Formula & Symmetry & System & Functional & Remark & Largest atomic spin magnetic moment [μB] & lab value \\
\hline
AgCu2MnSe4 & I-42m & - & HSE06 & - & 3.701 & - \\
NiIn2GeO6 & R3 & - & r²SCAN & - & 1.681 & - \\
MgCr2O4 & Cmcm & - & LDA & not the ground state & 2.993 & MgCr2O4 (I41/amd): ordered moment 1.94 μB (for Cr, neutron diffraction) \\
MnZn2N3 & Cmc21 & (100) surface plane, 4.7 Å thick layer & r²SCAN & not the ground state & 1.727 & - \\